Computed values

At the r2SCAN+U level, Cd₂FeO₄ [P2₁/c] shows a mean atomic volume of 11.8 Å3/atom.
According to r2SCAN+U, Mn₂MoO₆ [P4₂/mnm] has a mean atomic volume of 10.3 Å3/atom.
At the DFT-PBE level, TiW₂Os [F4̄3m] shows a mean atomic volume of 15.5 Å3/atom.
According to r2SCAN+U, Ho₂CoPa₄O₁₄ [C2/m] has a mean atomic volume of 12.6 Å3/atom.
According to DFT-PBE, V2Fe7Al3 [I4/mmm] has a mean atomic volume of 11.5 Å3/atom.
At the DFT-r2SCAN level, BeSiO3 [Ama2] shows a mean atomic volume of 12.2 Å3/atom.
At the DFT-r2SCAN level, GdNi₂B₂ [I4/mmm] shows a mean atomic volume of 12.1 Å3/atom.
According to DFT-r2SCAN, Li₃Mn₂Fe₃O₈ [P4̄2m] has a mean atomic volume of 9.2 Å3/atom.
At the DFT-PBE level, PtIn [P2₁3] shows a mean atomic volume of 18.5 Å3/atom.
According to DFT-r2SCAN, TlRaAlF₆ [P4/nmm] has a mean atomic volume of 16.4 Å3/atom.
According to r2SCAN+rVV10, LiCaF₃ [R3c] has a mean atomic volume of 11.0 Å3/atom.
At the r2SCAN+rVV10 level, Cs₂GeI₂Br₄ [I4/mmm] shows a mean atomic volume of 36.1 Å3/atom.
According to r2SCAN+rVV10, elpasolite Cs₂NaScBr₆ has a mean atomic volume of 33.0 Å3/atom.
According to DFT-r2SCAN, Rb₂MgSi₄ [F4̄3m] has a mean atomic volume of 29.5 Å3/atom.
According to DFT-r2SCAN, Bi₂B₃O₆(PO₄) [C2] has a mean atomic volume of 12.1 Å3/atom.
According to DFT-r2SCAN, NaScF4 [P3] has a mean atomic volume of 10.5 Å3/atom. When NaScF4 (P31) is measured, the volume is 12.50 Å³/atom (293 K, diffraction).